Computed values

[r²SCAN] Ta6Mo5Sn (Immm): E_f = -0.15 eV atom⁻¹
[r²SCAN] TmZn2 (Imma): mean Bader charge on thulium atoms = 1.54 e, mean Bader charge on zinc atoms = -0.77 e
[r²SCAN+rVV10] C16H28N2O5S (P1): conduction-band effective mass = 5.90 mₑ
[r²SCAN] VZn3 (P4/mmm): N(EF) = 0.40 per eV per atom
[r²SCAN] CaFe6Ga6 (Immm): atomic volume = 14.4 A^3/atom
[r²SCAN] Cs3RbCd2Sn2 (Pm): conduction-band effective mass = 0.64 mₑ
[HSE06] rhombohedral Bi2Te3 (R-3m): calculated energy band gap = 0.86 eV [experiment: band gap = 0.15 eV (300 K)]
[r²SCAN] effenbergerite (BaCuSi4O10): conduction-band effective mass = 47.00 mₑ
[r²SCAN] CaCu8Sn3 (P3m1), tin-119 Mössbauer spectra: average Mössbauer isomer shift (IS) referenced to CaSnO3 or SnO2 = 2.14 mm/s
[r²SCAN] AuRu(SO4)2 (P-1): magnitude of the Ru spin magnetic moment with spin-orbit coupling = 0.60 μ_B
[r²SCAN+U] La2MgFeO6 (C2/m): electron DOS effective mass = 22 mₑ, 300 K effective density of conduction-band states NC = 2.6e+21 per cm³, ΔE to next CB (same spin) = 1.00 eV, hole effective mass = 6.4 mₑ, hole DOS mass mdh = 11 mₑ, effective DOS Nv (T = 300 K) = 9.5e+20 per cm³
[r²SCAN] KGaH2 (Cmcm): c-axis hole mass mh,c = 0.098 mₑ, a-axis hole effective mass = 32 mₑ
[r²SCAN] Cu(SeO2)2(AsF6)2 (C2): Js = 0.039 T
[r²SCAN] Mg2Ir3PtSn4 (P-4m2): mean Mg Bader volume = 7.9 Å^3, mean Pt Bader volume = 23.5 Å^3, mean Ir Bader volume = 28.2 Å^3, mean Sn Bader volume = 20.1 Å^3
[r²SCAN+rVV10] Sr8AgBi5 (I-4): E_f = -1.01 eV atom⁻¹
[r²SCAN+rVV10] LiI (Fm-3m): atomic volume = 26.5 A^3/atom [experiment: volume = 27.00 Å³/atom (diffraction)]
[r²SCAN] BaPbAl4O8 (Imm2): number of electrons in occupied 5p states per Ba atom = 5.9, occupied Ba 5p band centre relative to the VBM = -10.99 eV, number of electrons in occupied 6s states per Pb atom = 1.8, occupied Pb 6s band centre relative to the VBM = -5.01 eV, number of electrons in occupied 6p states per Pb atom = 0.9, occupied Pb 6p band centre relative to the VBM = -2.80 eV
[r²SCAN+U shifted to the HSE06 gap] Ni2CrO2(BO3) ludwigite: refractive index at 589 nm for light polarized along a = 2.06, n (E ∥ b, λ = 589 nm) = 2.00, refractive index n in the crystallographic c direction at λ = 589 nm = 2.04
[r²SCAN] Mg2Ge (P4/nmm): mean Mg Bader volume = 7.2 Å^3, mean Ge Bader volume = 46.5 Å^3
[r²SCAN+U+rVV10] CsPbMn2Cl8 (P-3): effective DOS Nv (T = 300 K) = 3.6e+20 per cm³, separation of the two highest valence bands in the VBM spin channel = 0.00 eV, energy distance to the opposite-spin VBM = 0.23 eV
[r²SCAN+U] Sr4Ta3VO12 (Im-3m): principal component of the electric field gradient at the strontium site = -1.95 ×10²¹ V/m², Sr quadrupolar asymmetry parameter ηQ = 0.00, magnitude of the Sr quadrupole coupling constant = 14.3 MHz, highest Sr NQR frequency = 2.39 MHz, principal component of the electric field gradient at the tantalum site = -23.7 ×10²¹ V/m², Ta quadrupolar asymmetry parameter ηQ = 0.00
[r²SCAN] Ca2Co2Rh3B4 (Fmmm): mean Ca Bader volume = 12.4 Å^3, mean Co Bader volume = 12.4 Å^3, mean Rh Bader volume = 16.9 Å^3, mean B Bader volume = 9.6 Å^3
[r²SCAN] Sc4Rh2PdZn (R-3m): ħω_p = 4.96 eV, Fermi-surface rms average of vF = 5.48 ×10⁵ m/s, product of resistivity and mean free path = 11.5 ×10⁻¹⁶ Ω m², lowest Drude plasma frequency = 4.78 eV, Drude plasma energy (maximum over directions) = 5.04 eV, ρλ along the most favorable axis = 11.3 ×10⁻¹⁶ Ω m²
[r²SCAN+rVV10] CrTiSe4 (P2/m): magnetic moment per atom = 0.40 Bohr magnetons per atom
[r²SCAN] Ba2Rh4BiSb3 (P-4m2): shortest Rh–Sb bond length = 2.68 angstrom, shortest Rh–Bi bond length = 2.72 angstrom, shortest Ba–Rh bond length = 3.52 angstrom
[r²SCAN] ScNb2Co9 (R-3m): mean Bader charge on scandium atoms = 1.61 e, mean Bader charge on niobium atoms = 0.95 e, mean Bader charge on cobalt atoms = -0.39 e
[r²SCAN] BaZrZn4 (P6/mmm): ħω_p = 3.10 eV, Fermi-surface rms average of vF = 3.81 ×10⁵ m/s, product of resistivity and mean free path = 21.6 ×10⁻¹⁶ Ω m², lowest Drude plasma frequency = 1.76 eV, Drude plasma energy (maximum over directions) = 3.58 eV, ρλ along the most favorable axis = 16.9 ×10⁻¹⁶ Ω m²
[r²SCAN] RuZnGe4 (I4/mcm): Ru 4d partial density of states at the Fermi level per eV per Ru atom = 0.19, Zn 3d partial density of states at the Fermi level per eV per Zn atom = 0.002, Ge 4s partial density of states at the Fermi level per eV per Ge atom = 0.039, Ge 4p partial density of states at the Fermi level per eV per Ge atom = 0.072
[r²SCAN] SrTiRh (P4/nmm): mean Sr Bader volume = 25.7 Å^3, mean Ti Bader volume = 12.0 Å^3, mean Rh Bader volume = 41.5 Å^3
[HSE06] Na3Hg2IrO6 (C2/m): calculated direct band gap = 0.82 eV
[r²SCAN] YbAu3 (Pmmn): N(EF) = 1.21 per eV per atom
[r²SCAN+rVV10] Al2AmCl8 (P2/c): ΔE_hull = 1 meV per atom, cohesive energy Ec = 3.93 eV atom⁻¹, calculated density = 3.27 g cm⁻³, formation energy E_f calculated with spin–orbit coupling (SOC) = -2.034 eV atom⁻¹